Calculations on ScCu2Al intermetallic in Fm-3m with r²SCAN yield a bulk modulus of 119 GPa. With r²SCAN, we obtain for CeCo2Zn intermetallic in P63/mmc a magnetization M of 0.00 μB per atom. With r²SCAN, we obtain for Au2RhIn in P4/mmm a magnetization M of 0.00 μB per atom. With r²SCAN, we obtain for ScCo2 intermetallic in Fd-3m a crystal density of 6.59 g/cm^3, a decomposition energy (negative if stable) of -49 meV atom⁻¹, a cohesive energy of the solid of 4.77 eV/atom and a total density of states (TDOS) at E_F of 0.99 per eV per atom. Calculations on TiCoSi (titanium cobalt silicide) in Pnma with r2SCAN+DMFT at 600 K with a fixed double counting, paramagnetic yield a paramagnetic DMFT band gap of 0.0 eV, a m*/m_DFT from DMFT of 1.20, a Sommerfeld constant per formula unit calculated within DMFT of 7.6 mJ/(mol K²), a largest instantaneous local magnetic moment along one axis from DMFT of 1.59 μ_B and a largest screened local moment along one axis from paramagnetic DMFT of 0.10 μ_B. With PBEsol+DMFT at 600 K with a fixed double counting, paramagnetic, we obtain for CoNiSi (cobalt nickel silicide) in Pnma a paramagnetic DMFT band gap of 0.0 eV, a m*/m_DFT from DMFT of 1.53, a Sommerfeld constant per formula unit calculated within DMFT of 9.5 mJ/(mol K²), a largest instantaneous local magnetic moment along one axis from DMFT of 1.40 μ_B and a largest screened local moment along one axis from paramagnetic DMFT of 0.29 μ_B. With r²SCAN, we obtain for FeAl12 intermetallic in Im-3 a magnetization M of 0.00 μB per atom. Calculations on a (11-23)-oriented surface of Sc3RhO6 (scandium rhodium oxide) in R-3 with r²SCAN (remark: may be polar) yield a specific surface energy of 1.63 J/m^2. Calculations on LaCu2O4 (lanthanum copper oxide) in C2/c with r2SCAN+U yield a shear modulus μ of 52 GPa and a Young's modulus E of 141 GPa. When V2O5 (layered V2O5 (PDF 41-1426), Pmmn) is measured, the highest zone-centre phonon is 996 cm⁻¹ (powder, operando Raman spectroscopy). With r2SCAN+rVV10, we obtain for V2O5 (vanadia) in C2/m (remark: without LO-TO splitting) a top zone-centre optical mode of 1035 cm⁻¹. With HSE, we obtain for CaAl2Si2-type BaMg2As2 in P-3m1 a Young's modulus E of 86.4 GPa, a shear modulus μ of 36 GPa, a bulk modulus of 48 GPa and an A_U of 0.15. Calculations on MgMn2O4 in I41/amd with r²SCAN yield a shear modulus μ of 59 GPa and a Young's modulus E of 156 GPa. With r2SCAN+U, we obtain for MgNi2O4 (magnesium nickel oxide) in I41/amd a maximum on-site magnetic moment of 0.98 μ_B, a magnetisation μ_0M of 0.33 T and an energy by which FM order is favored over the best competing order of 4 meV per magnetic atom. With HSE, we obtain for P2Cl4 (tetrachlorodiphosphine) in P-1 a calculated min. direct gap of 3.50 eV. With HSE, we obtain for BiZnO2Cl in P21/m a calculated min. direct gap of 5.01 eV and a calculated fundamental gap including spin–orbit effects of 4.25 eV. With r²SCAN, we obtain for the (11-20) surface of LaAlH6 in R-3m a valence band maximum below the vacuum level of 5.71 eV. Calculations on Zn3MnS4 (zinc manganese sulfide) in P3m1 with HSE yield a mean atomic volume of 20.6 Å^3/atom. Measurements on NaV2O5 (Pmmn) find a volume of 12.25 Å³/atom (295 K, diffraction). With r2SCAN+U, we obtain for α′-NaV2O5 a mean atomic volume of 12.2 Å^3/atom. Calculations on CdGaAlSe4 in I-4 with HSE yield a calculated band-gap energy of 2.67 eV. With PBEsol+DMFT at 600 K with a fixed double counting, paramagnetic, we obtain for Ti2NbAl5 intermetallic in I4/mmm a paramagnetic DMFT band gap of 0.0 eV, a m*/m_DFT from DMFT of 1.19, a Sommerfeld constant per formula unit calculated within DMFT of 15.0 mJ/(mol K²), a largest instantaneous local magnetic moment along one axis from DMFT of 1.71 μ_B and a largest screened local moment along one axis from paramagnetic DMFT of 0.23 μ_B. Calculations on Ge2Se3 in R-3m with optB86b-vdW yield an exfoliation energy of 27.3 meV/Å^2, an isolated-layer ionization energy IE (work function if metallic) of 5.26 eV, an areal magnetization of an isolated monolayer of 0 μB per nm², a calculated E_g(monolayer) − E_g(bulk) of 0.00 eV and a work function difference ΔΦ between the two faces of a free-standing layer of 0.00 eV. Calculations on Mg3FeO4 (magnesium iron oxide) in I4/mcm with r2SCAN+U yield a maximum on-site magnetic moment of 3.37 μ_B, a magnetisation μ_0M of 0.00 T and an energy by which FM order is favored over the best competing order of -75.2 meV per magnetic atom. With r²SCAN, we obtain for a (10-12)-oriented surface of MgAs2O6 in P-31m a specific surface energy of 0.92 J/m^2. With the RPA on the bulk modulus (on r2SCAN's orbitals), we obtain for Hf4C3P in R-3m a B_RPA of 218 GPa. In experiments on MgO (Fm-3m), the volume is 9.34 Å³/atom (diffraction). Calculations on MgO in Fm-3m with r2SCANh yield a mean atomic volume of 9.2 Å^3/atom. With r²SCAN, we obtain for MnFeSn4 intermetallic in I422 a bulk modulus of 68 GPa. With the RPA on the volume (on r2SCAN's orbitals), we obtain for Mg8ZnN6 in P63/mcm an equilibrium volume V_0 within the random phase approximation (RPA) of 12.47 Å^3/atom. When MgMnO3 (R-3) is measured, the ordered moment is 2.527 μB (for Mn, 3 K, powder neutron diffraction). Calculations on ilmenite-type MgMnO3 with r²SCAN yield a maximum on-site magnetic moment of 2.50 μ_B, a magnetisation μ_0M of 0.00 T and an energy by which FM order is favored over the best competing order of -2 meV per magnetic atom. Calculations on GaAlTeS2 in Cmc21 with HSE06+D3 yield a calculated min. direct gap of 2.33 eV, a crystal density of 4.43 g/cm^3 and a decomposition energy (negative if stable) of 91 meV atom⁻¹. Calculations on V3P (vanadium phosphide) in P42/n with r²SCAN yield a mean atomic volume of 12.7 Å^3/atom. With DD-RSH-CAM, we obtain for cubic potassium metaaluminate an offset of the lowest direct gap above the band gap calculated with DD-RSH-CAM of 0.00 eV. With r²SCAN, we obtain for the (112) surface of Fe6CoAl in P4/mmm an electron work function of 4.82 eV.